Simulation summary

Within DFT (PBEsol), Mg2CdZnO4 (#160) (uniaxial strain ε = +3% along [0001]) is found to have a lattice parameter along the a axis of 3.043 Å, a c-axis lattice parameter of 31.42 Å, a density ρ of 5.742 g/cm3, an average distance from each atom to its closest neighbor of 2.159 Å, a shortest O–neighbor distance in the first coordination shell of 2.118 Å and a largest O–ligand distance in the first coordination shell of 2.346 Å.
TaIrSi (#216) (uniaxial strain ε = -1.5% along [111]) was studied in r2SCAN meta-GGA, where its lattice parameter along the a axis equals 5.909 Å, its density ρ equals 12.92 g/cm3, its average distance from each atom to its closest neighbor equals 2.537 Å, its shortest Ta–neighbor distance in the first coordination shell equals 2.544 Å, its largest Ta–ligand distance in the first coordination shell equals 2.564 Å and its avg. transverse strain ε_T equals 0.430 %.
Cs2SnBr4I2 (#139) was studied in r2SCAN meta-GGA, where its lattice parameter along the a axis equals 8.083 Å, its c-axis lattice parameter equals 11.05 Å, its density ρ equals 4.406 g/cm3, its average distance from each atom to its closest neighbor equals 2.988 Å and its average distance between each Br atom and its closest neighbour equals 2.646 Å.
Experimentally, Ge (Fd-3m) has a = 5.658 Å (diamond, 298 K) and a density of 5.323 g/cm³ (cubic, 298 K). Within r2SCAN meta-GGA, Ge is found to have a lattice parameter along the a axis of 5.675 Å, a density ρ of 5.279 g/cm3, an average distance from each atom to its closest neighbor of 2.457 Å and a mean nearest-neighbour (NN) distance of germanium for a coordination number of 4 of 2.457 Å.
ordered Ge0.25Si0.75 (#9) (uniaxial strain ε = +3% along [100]) was studied in r2SCAN meta-GGA, where its lattice parameter along the a axis equals 9.778 Å, its b equals 6.683 Å, its c-axis lattice parameter equals 6.802 Å, its density ρ equals 3.372 g/cm3, its average distance from each atom to its closest neighbor equals 2.349 Å and its shortest Si–neighbor distance in the first coordination shell equals 2.318 Å.
Within r2SCAN meta-GGA, Cs2RbWF6 (#225) is found to have a lattice parameter along the a axis of 9.387 Å, a density ρ of 5.212 g/cm3 and an average distance from each atom to its closest neighbor of 2.367 Å.
Within r2SCAN meta-GGA, SbSO (#139) (uniaxial strain ε = -1% along [110]) is found to have a lattice parameter along the a axis of 3.808 Å, a c-axis lattice parameter of 14.38 Å, a density ρ of 5.411 g/cm3, an average distance from each atom to its closest neighbor of 2.198 Å, a shortest O–neighbor distance in the first coordination shell of 2.270 Å and a largest O–ligand distance in the first coordination shell of 2.270 Å.
In the lab, SiC (phase not stated) shows a density of 3.21 g/cm³ (platelets). SiC (#136) was studied in r2SCAN meta-GGA, where its lattice parameter along the a axis equals 5.287 Å, its c-axis lattice parameter equals 3.075 Å, its density ρ equals 3.098 g/cm3 and its average distance from each atom to its closest neighbor equals 1.859 Å.
Within r2SCAN meta-GGA, Ba2Au (Cmce) is found to have a lattice parameter along the a axis of 4.820 Å, a b of 8.141 Å, a c-axis lattice parameter of 15.49 Å, a density ρ of 5.154 g/cm3 and an average distance from each atom to its closest neighbor of 3.253 Å.
Ba3Mg2 (#164) was studied in r2SCAN meta-GGA, where its lattice parameter along the a axis equals 6.154 Å, its c-axis lattice parameter equals 7.555 Å, its density ρ equals 3.086 g/cm3 and its average distance from each atom to its closest neighbor equals 3.616 Å.
Within r2SCAN meta-GGA, Cr4N (#65) (at 5 GPa) is found to have a lattice parameter along the a axis of 5.495 Å, a b of 6.804 Å, a c-axis lattice parameter of 2.712 Å, a density ρ of 7.271 g/cm3, an average distance from each atom to its closest neighbor of 1.913 Å and a shortest N–neighbor distance in the first coordination shell of 1.907 Å.
Within r2SCAN meta-GGA, Y2LuAlO6 (#148) is found to have a lattice parameter along the a axis of 5.603 Å, a c-axis lattice parameter of 13.33 Å, a density ρ of 6.538 g/cm3, an average distance from each atom to its closest neighbor of 2.011 Å and a mean nearest-neighbour (NN) distance of yttrium for a coordination number of 6 of 2.342 Å.
Experiment gives LiAlGe (F-43m) a = 5.977 Å (MgAgAs type). Within r2SCAN meta-GGA, LiAlGe (#216) is found to have a lattice parameter along the a axis of 5.969 Å, a density ρ of 3.327 g/cm3 and an average distance from each atom to its closest neighbor of 2.585 Å.
BaSrGe2O6 (#225) was studied in r2SCAN meta-GGA, where its lattice parameter along the a axis equals 7.724 Å, its density ρ equals 6.721 g/cm3 and its average distance from each atom to its closest neighbor equals 2.091 Å.
Ag2Ga2S3Se (C2) was studied in HSE06 hybrid DFT, where its lattice parameter along the a axis equals 12.06 Å, its b equals 5.788 Å, its c-axis lattice parameter equals 5.880 Å, its density ρ equals 4.881 g/cm3, its average distance from each atom to its closest neighbor equals 2.375 Å and its β angle of the conventional unit cell equals 118.4 degrees.
Mg4RhAg (#123) (at 4.5 GPa) was studied in r2SCAN meta-GGA, where its lattice parameter along the a axis equals 3.220 Å, its c-axis lattice parameter equals 9.790 Å, its density ρ equals 5.040 g/cm3, its average distance from each atom to its closest neighbor equals 2.721 Å, its shortest Rh–neighbor distance in the first coordination shell equals 2.659 Å and its largest Rh–ligand distance in the first coordination shell equals 2.659 Å.
In the lab, Bi2SiO5 (Cmc21) shows a = 15.19, c = 5.314 Å (on the paper's own axes). Within r2SCAN meta-GGA, orthorhombic Bi2SiO5 (#36) is found to have a lattice parameter along the a axis of 15.24 Å, a b of 5.490 Å, a c-axis lattice parameter of 5.340 Å, a density ρ of 7.822 g/cm3, an average distance from each atom to its closest neighbor of 1.892 Å and a shortest Si–neighbor distance in the first coordination shell of 1.610 Å.
Cs2MoO2S2 (#15) was studied in r2SCAN meta-GGA, where its lattice parameter along the a axis equals 11.98 Å, its b equals 7.731 Å, its c-axis lattice parameter equals 10.22 Å, its density ρ equals 3.730 g/cm3, its average distance from each atom to its closest neighbor equals 2.260 Å and its β angle of the conventional unit cell equals 120.5 degrees.
Within DFT (PBEsol), Ag2Ga2GeO6 (#12) is found to have a lattice parameter along the a axis of 5.091 Å, a b of 8.832 Å, a c-axis lattice parameter of 6.329 Å, a density ρ of 6.255 g/cm3, an average distance from each atom to its closest neighbor of 1.953 Å and a β angle of the conventional unit cell of 102.3 degrees.
Within r2SCAN+rVV10, ordered Sn0.25Ge0.75S (#6) is found to have a lattice parameter along the a axis of 4.431 Å, a b of 3.694 Å, a c-axis lattice parameter of 10.70 Å, a density ρ of 4.406 g/cm3, an average distance from each atom to its closest neighbor of 2.451 Å and a β angle of the conventional unit cell of 90.04 degrees.
Within r2SCAN meta-GGA, HfZnAl2 (#123) is found to have a lattice parameter along the a axis of 4.042 Å, a c-axis lattice parameter of 4.002 Å, a density ρ of 7.565 g/cm3 and an average distance from each atom to its closest neighbor of 2.844 Å.
Hg2Zn4SeTe5 (#156) was studied in r2SCAN meta-GGA, where its lattice parameter along the a axis equals 4.369 Å, its c-axis lattice parameter equals 21.63 Å, its density ρ equals 6.406 g/cm3 and its average distance from each atom to its closest neighbor equals 2.635 Å.
Within r2SCAN meta-GGA, AuAg4In (#10) (remark: doubtful: the k-mesh, or the interpolation on it, may be too coarse) is found to have a lattice parameter along the a axis of 4.071 Å, a b of 4.147 Å and a c-axis lattice parameter of 6.711 Å.
Experiment gives Al2Si4O11 (P-1) a = 5.191 Å (powder X-ray diffraction, on the paper's own axes). Within r2SCAN+D3(BJ), dehydroxylated pyrophyllite (Al2Si4O11) (P-1) (+0.75% uniaxial strain along [010]) is found to have a lattice parameter along the a axis of 5.178 Å, a b of 5.225 Å, a c-axis lattice parameter of 9.376 Å, a density ρ of 2.604 g/cm3, an average distance from each atom to its closest neighbor of 1.629 Å and a shortest Si–neighbor distance in the first coordination shell of 1.609 Å.
RbIrF6 (#166) was studied in r2SCAN meta-GGA, where its lattice parameter along the a axis equals 7.764 Å, its c-axis lattice parameter equals 7.517 Å, its density ρ equals 4.973 g/cm3 and its average distance from each atom to its closest neighbor equals 2.021 Å.
As measured, unstrained InTe (Fm-3m) has a = 6.177 Å (298 K). As measured, unstrained InTe (I4/mcm) has a density of 6.29 g/cm³ (298 K). rock-salt InTe (-2.4% isotropic strain within the (111) plane) was studied in r2SCAN meta-GGA, where its lattice parameter along the a axis equals 6.182 Å, its density ρ equals 6.825 g/cm3, its average distance from each atom to its closest neighbor equals 3.091 Å, its shortest In–neighbor distance in the first coordination shell equals 3.091 Å, its largest In–ligand distance in the first coordination shell equals 3.091 Å and its out-of-plane strain ε_⊥ for the (111) orientation equals 2.474 %.
Au3Al (#166) was studied in r2SCAN meta-GGA, where its lattice parameter along the a axis equals 3.075 Å, its c-axis lattice parameter equals 25.30 Å, its density ρ equals 14.86 g/cm3 and its average distance from each atom to its closest neighbor equals 2.682 Å.
Within DFT (PBEsol), Bi2InSe4Cl (#12) is found to have a lattice parameter along the a axis of 12.78 Å, a b of 4.039 Å, a c-axis lattice parameter of 8.758 Å, a density ρ of 7.205 g/cm3, an average distance from each atom to its closest neighbor of 2.803 Å and a β angle of the conventional unit cell of 115.6 degrees.
Na3AgCl3Br (Pm-3m) was studied in r2SCAN meta-GGA, where its lattice parameter along the a axis equals 5.668 Å, its density ρ equals 3.312 g/cm3 and its average distance from each atom to its closest neighbor equals 2.834 Å.
As measured, unstrained Ni3Ge (Cu3Au type, Pm-3m) has a = 3.567 Å. L12 Ni3Ge (-4.5% isotropic strain within the (111) plane) was studied in r2SCAN meta-GGA, where its lattice parameter along the a axis equals 3.470 Å, its density ρ equals 9.931 g/cm3, its average distance from each atom to its closest neighbor equals 2.386 Å, its shortest Ni–neighbor distance in the first coordination shell equals 2.386 Å, its largest Ni–ligand distance in the first coordination shell equals 2.519 Å and its out-of-plane strain ε_⊥ for the (111) orientation equals 3.434 %.
Within r2SCAN meta-GGA, GaAl5P3As3 (#156) is found to have a lattice parameter along the a axis of 3.932 Å, a c-axis lattice parameter of 19.41 Å, a density ρ of 3.337 g/cm3 and an average distance from each atom to its closest neighbor of 2.396 Å.
RbAgH2Br4 (#23) was studied in r2SCAN meta-GGA, where its lattice parameter along the a axis equals 6.307 Å, its b equals 8.098 Å, its c-axis lattice parameter equals 8.777 Å, its density ρ equals 3.815 g/cm3 and its average distance from each atom to its closest neighbor equals 2.063 Å.